Computed values

r2SCAN gives monoclinic CrCaSiO5 [C2/c] a net magnetic moment of 0.25 μB per atom.
Measurements on LuBO3 (phase not stated) find a density of 6.9 g/cm³. r²SCAN0 predicts that calcite lutetium borate has a calculated least direct gap of 8.54 eV, a density of 6.94 g/cm³ and an energy above competing phases of 22 meV/atom.
r2SCAN gives Fe3CoP2 [P21/m] a formation energy of -0.37 eV per atom.
r²SCANh gives monoclinic ReLi5O6 [C2/m] a calculated band gap of 3.47 eV.
PBE0 predicts that SrPb3F8 [R-3m] has a formation energy of -2.84 eV per atom.
r²SCAN+U predicts that KNaMg2F6 [Fm-3m] has a density of 3.06 g/cm³ and an energy above competing phases of 29 meV/atom.
r²SCAN with spin-orbit coupling gives tetragonal PdK2I2Br4 [I4/mmm] a band gap with spin-orbit coupling in r2SCAN of 0.19 eV.
r²SCAN+rVV10 gives orthorhombic HgCsI2Br [Pbam] a formation energy of -0.99 eV per atom.
r2SCAN predicts that Co7PdN2 [P4/mmm] has a density of 8.67 g/cm³, an energy above competing phases of 43 meV/atom, a cohesive energy of 4.64 eV/atom and a states at Fermi level of 0.54 per eV per atom.
r2SCAN gives tetragonal ScThAs [I4/mmm] a net magnetic moment of 0.00 μB per atom.
r2SCAN predicts that tetragonal Cd5Rh4Gd [P4/m] has a calculated band gap of 0.00 eV.
r2SCAN gives monoclinic NiCoO5P [C2/c] a density of 4.48 g/cm³, an energy above competing phases of 29 meV/atom and a cohesive energy of 5.13 eV/atom.
Measurements on RbVO3 (Pbcm) find a bulk modulus of 42.9 GPa (single crystal, linear P-V fit, diamond-anvil single-crystal XRD). r²SCAN+rVV10 gives RbVO3 [Pbcm] a bulk modulus of 34 GPa.
r²SCAN+U, with Eu²⁺ and U = 5 eV gives Eu2HOBr [Cmme] a position of the lowest empty 4f level by r2SCAN+U of 12.0 eV and a position of the highest filled 4f level by r2SCAN+U of 1.7 eV.
r²SCAN+U predicts that monoclinic CrLi3F6 [C2/m] has a net magnetic moment of 0.30 μB per atom.
HSE06 gives orthorhombic ThCu2Se3 [Cmcm] a formation energy of -1.11 eV per atom.
r²SCAN+U gives monoclinic FeCoLiO3 [C2/m] a density of 5.11 g/cm³ and an energy above competing phases of 11 meV/atom.
Measurements on VB2 (P6/mmm) find a volume of 7.82 Å³/atom (diffraction). r2SCAN predicts that hexagonal vanadium diboride has a volume of 7.8 Å³ per atom.
HSEsol predicts that tetragonal InCuCs2Br6 [P4/mmm] has a net magnetic moment of 0.00 μB per atom.
r2SCAN predicts that monoclinic V2O4F [C2/c] has a formation energy of -2.63 eV per atom.
r²SCAN+U+rVV10 predicts that orthorhombic vanadium oxyhydroxide [Pmn2_1] has a calculated band gap of 0.40 eV.
r²SCAN+U gives CrVO3 [P-1] a formation energy of -2.41 eV per atom.
PBE predicts that tetragonal UHTe [P4/nmm] has a largest atomic moment of 2.07 μB, a magnetisation of 0.59 T, a size of the spin polarisation at Fermi level of 97 % and a lead of parallel spins over the best other order of 14 meV per magnetic atom.
r2SCAN gives CuFe4Au3O12 [Im-3] a volume of 10.5 Å³ per atom.
r²SCAN+rVV10 predicts that orthorhombic Hf2LaTlS6 [Pmn2_1] has a density of 6.42 g/cm³, an energy above competing phases of 53 meV/atom and a cohesive energy of 5.61 eV/atom.
r2SCAN gives orthorhombic Zn3RuY2 [Cmcm] a formation energy of -0.41 eV per atom.
PBE gives RbGd2SbS2 [P63/mmc] a formation energy of -1.61 eV per atom.
In experiments on Cu3SbS4 (I-42m), the band gap is 0.74 eV (famatinite, 298 K) and the density is 4.635 g/cm³ (famatinite, 300 K). HSE06 predicts that famatinite Cu3SbS4 [I-42m] has a calculated least direct gap of 0.83 eV, a density of 4.64 g/cm³ and an energy above competing phases of -39 meV/atom.
r2SCAN predicts that tetragonal RuFeSc2 [I4/mmm] has a largest atomic moment of 2.84 μB, a magnetisation of 0.00 T, a size of the spin polarisation at Fermi level of 0.0 % and a lead of parallel spins over the best other order of -17.7 meV per magnetic atom.
HSE06 predicts that tetragonal Be2CaN2 [I4/mcm] has a calculated band gap of 3.71 eV.
r2SCAN gives Na6AuBi2 [P63/mcm] a net magnetic moment of 0.00 μB per atom.
r2SCAN predicts that monoclinic TiFe3Ba4O12 [Cm] has a volume of 13.2 Å³ per atom.